First-principles data

DFT (r2SCAN) run on ScHfZrAl3 (space group Imm2) finished: DOS near EF (about ±0.4 eV) = 0.695 states/eV per atom, enthalpy of mixing ΔH_mix from the Imma end members ScZr2Al3 and ScHf2Al3 = -0.053 meV per atom
DFT-PBEsol run on Cu6MoO8 (space group Pm-3), As on the O site, site fraction 1/16 finished: DOS near EF (about ±0.4 eV) = 0.536 states/eV per atom, DOS spin polarization near EF = -6.06 %, M_tot per cell = 2.203 μB, largest atomic spin magnetic moment = 0.269 μB
DFT (r2SCAN) run on Nb2V3Rh (space group P63/mmc) finished: DOS near EF (about ±0.4 eV) = 0.991 states/eV per atom
r²SCAN-L run on Cu3Au-type CrPt3, Ta on the Cr site, site fraction 1/8 finished: DOS near EF (about ±0.4 eV) = 1.034 states/eV per atom, DOS spin polarization near EF = 50.23 %, largest atomic spin magnetic moment = 3.097 μB
MACE-MPA-0 (machine-learned potential) run on Co3Ni(100) (space group Pmmn), 7.9 Å thick layer finished: specific surface energy = 2.1 J/m2
r²SCAN+SOC run on Ba2Pt3 (space group C2/c), neutral Pt-site vacancy (site 1 of 2), supercell size: 30 atoms finished: DOS near EF (about ±0.4 eV) = 0.349 states/eV per atom
hybrid DFT (HSE06) run on La2PdCu3Al4 (space group C222), Ag on the Cu site (4-fold site), site fraction 1/9 finished: DOS near EF (about ±0.4 eV) = 0.534 states/eV per atom
rev-vdW-DF2 run on TiMoS3Te (space group P3m1), In on the Mo site (next to 6 S), site fraction 1/6 finished: DOS near EF (about ±0.4 eV) = 0.574 states/eV per atom
DFT (r2SCAN) run on Pd3Cu2(001) (space group P4/mmm), 9.0 Å thick layer finished: WF = 5.0 eV
r²SCAN+D3(BJ) run on Lu6IrO12 (space group R-3) finished: V/N = 13 A^3/atom
optB86b-vdW run on Ti2PdSi2 (space group P4/mbm), (100) surface, 6.2 Å film finished: calculated VBM–CBM gap = 0.0 eV
hybrid DFT (HSE06) run on CrCoB (space group Fmmm) finished: calculated VBM–CBM gap = 0.0 eV
DFT-PBEsol run on La3Pd2Sn4 (space group C2/m), Sr on the La site (8-fold site), site fraction 1/12 finished: substitution energy = 0.4 eV
MACE-MPA-0 (machine-learned potential) run on BaPbOsO6 (space group P312), neutral H interstitial defect, 27-atom cell, chemical potentials of the pure elements finished: E_f = -1.4 eV
hybrid DFT (HSE06) run on Ba2ThCu2Se5 (space group C2/m), (010) surface, 6.3 Å film finished: electron affinity χ = 3.2 eV
DFT-PBEsol run on CaMnRuSi2 (space group I-4m2), Ga substituting for Si, 1 in 10 finished: DOS near EF (about ±0.4 eV) = 0.552 states/eV per atom, DOS spin polarization near EF = -9.02 %, M_tot per cell = 11.86 μB, largest atomic spin magnetic moment = 2.547 μB
DFT (r2SCAN) run on ScNb8 (space group I4/mmm) finished: DOS near EF (about ±0.4 eV) = 1.305 states/eV per atom
HSE06+D3 run on KSnFI2 (space group P21/m), atomically thin sheet, 1 monolayer finished: calculated VBM–CBM gap = 3.4 eV
HSE06+D3 run on PtS2Cl2 (space group C2/m), atomically thin sheet, 1 monolayer finished: valence band maximum below the vacuum level = 7.4 eV
DSH run on MgCd3Hg2Te6 (space group P3m1), neutral Te-site vacancy (next to 4 Hg), supercell size: 36 atoms finished: calculated maximum bandgap in the neighbourhood of the Fermi energy = 1.009 eV, calculated energy separation between the highest filled and lowest empty states = 1.009 eV
EAM (force field) run on Co8Al (space group I4/mmm) finished: min. optical phonon freq. at Γ (imag. as negative) = 142.6 cm⁻¹
MACE-MPA-0 (machine-learned potential) run on Zr2MoRh (space group Fm-3m), neutral antisite Zr on the Rh sublattice, 32-atom cell, chemical potentials of the pure elements finished: E_f = 2.4 eV
hybrid DFT (HSE06) run on Ba2CoZnN (space group P4/mmm), Al on the Zn site, site fraction 1/6 finished: DOS near EF (about ±0.4 eV) = 0.485 states/eV per atom
vdW-DF run on Ga2AlNAs2(010) (space group Cm), 5.6 Å thick layer finished: valence band maximum below the vacuum level = 5.2 eV
SevenNet-l3i5+D3(BJ) (machine-learned potential) run on RhAl3S6 (space group R-3) finished: min. optical phonon freq. at Γ (imag. as negative) = 126.2 cm⁻¹
hybrid DFT (HSE06) run on HfNb5C3N3 (space group P3m1), neutral N-site vacancy (site 1 of 3), 48-atom cell, chemical potentials of the pure elements (remark: doubtful: it includes the strain energy of another functional's geometry) finished: E_f = 3.0 eV
DFT (r2SCAN) run on ZrTaN3 (space group Pnma), (100) surface, 8.6 Å film finished: electron affinity χ = 4.6 eV
HSE06+D3(BJ) run on SbSeO (space group C2), atomically thin sheet, 2L finished: electron affinity χ = 3.5 eV
HISS run on L12 UPb3 (remark: not the ground state) finished: calculated VBM–CBM gap = 0.0 eV; vs expt.: band gap = 0 eV (a metal, no gap)
DFT (r2SCAN) run on strontium orthogermanate (space group P21/c), Se on the O site (site 1 of 4), site fraction 1/16 finished: calculated maximum bandgap in the neighbourhood of the Fermi energy = 3.752 eV, calculated energy separation between the highest filled and lowest empty states = 3.752 eV
DFT (r2SCAN) run on Ba2SrInGaSn2 (space group P1) finished: formation energy = -0.7 eV atom⁻¹
SOGGA11 run on Nb11ReAl4 (space group P1), intermediate pair (remark: doubtful: it includes the strain energy of another functional's geometry) finished: defect pairing energy (negative when pairing is favourable) = 0.035 eV